Calculated properties

At the HSE06+D3 level, CO2 (space group Pa-3) (remark: without LO-TO splitting) shows a highest optical phonon frequency at Γ of 2455 cm⁻¹. When CO2 (alpha-CO2 (cubic), Pa-3) is measured, the highest zone-centre phonon is 2344 cm⁻¹ (film, 65 K, infrared transmission spectroscopy). At the MACE-MPA-0 (machine-learned potential) level, Zr₂FeSi₃ (space group P6₃/mmc, no. 194) shows a G_H of 85.51 GPa, a VRH-averaged elastic modulus E of 219.0 GPa, an elastic stiffness constant C11 of 279.6 GPa, an elastic stiffness constant C12 of 117.6 GPa, an elastic stiffness constant C13 of 94.60 GPa and an elastic stiffness constant C33 of 325.0 GPa. At the PBEsol level, CoNi₇B₄ (space group Amm2, no. 38) shows a longest Ni bond length in the first coordination shell of 2.690 Å. According to HSE06, silver (Ag) (space group Im3̄m, no. 229) has a volume of 18 Å3/atom. In the lab, Ag (Fm-3m) shows a volume of 16.87 Å³/atom (diffraction).